Simulation summary

We ran DFT-r2SCAN on Sr₂PdAg₃ in Pmm2 and found that its reflectance at 450 nm is 47 %, its reflectance at 550 nm is 57 %, its reflectance at 633 nm is 58 % and its reflectance at 650 nm is 57 %.

When LaAuInGa in F-43m is calculated with DFT-r2SCAN, the volume is 23 Å3/atom.

We ran DFT-r2SCAN on Sc₂AsTe in R3m and found that its VLT (10 nm film) is 35 %, its hyperbolic window width is 0.42 eV and its average interband ε₂ between 800 and 2500 nm is 5.9.

We ran DFT-r2SCAN on Pt₃Si in P2₁/m and found that its average Bader charge of Pt is -0.52 e and its average Bader charge of Si is 1.56 e.

When HfZrRuRh in F-43m is calculated with DFT-r2SCAN, the electronic density of states at the Fermi level N(EF) is 0.77 per eV per atom.

Experiment gives RbMnF4 (P21/c) an ordered moment of 2.97 μB (for Mn, 1.5 K, neutron powder diffraction). We ran DFT-HSE06 on RbMnF4 in P21/c and found that its largest sphere-integrated Mn moment magnitude is 3.27 Bohr magnetons.

We ran r2SCAN+U on LiAgNpBr₆ in P3̄1c and found that its fully spin-polarised energy range at the top of the valence band is 0.02 eV and its spin splitting between the conduction band edges is 0.87 eV.

When RbTlHfBr₆ in P3̄1c is calculated with r2SCAN+rVV10, the minimum hafnium–bromine bond distance d_min is 2.61 angstrom, the minimum thallium–bromine bond distance d_min is 3.29 angstrom and the minimum rubidium–bromine bond distance d_min is 3.37 angstrom.

When CaCuAu₄Al₂ in R3̄m is calculated with DFT-r2SCAN (remark: metallic, and in good metals electrons carry most of the heat), the Pugh ratio (K/G) is 2.93, the longitudinal acoustic velocity is 3.45 km/s, the vt is 1.67 km/s, the mean sound speed is 1.88 km/s, the T_Debye is 212 K and the theoretical minimum κL is 0.54 W/m-K.

We ran DFT-r2SCAN on HfNi₆Al in P4/mmm and found that its volume scaling exponent of the magnetic moment is 1.20 and its bulk modulus is 201 GPa.

When Ca₄Au₅Zn₃ in Pm is calculated with DFT-r2SCAN, the worst-axis resistivity scaling figure of merit ρ0 × λ is 18.2 ×10⁻¹⁶ Ω m².

When Cu₆GeNbS₈ in P6₃mc is calculated with DFT-r2SCAN, the electric field gradient Vzz at Ge is -0.30 ×10²¹ V/m², the Ge quadrupolar asymmetry parameter ηQ is 0.00, the size of the Ge NMR quadrupolar coupling CQ is 1.42 MHz, the highest-frequency Ge NQR line is 0.237 MHz, the electric field gradient Vzz at Nb is 0.45 ×10²¹ V/m² and the Nb quadrupolar asymmetry parameter ηQ is 0.00.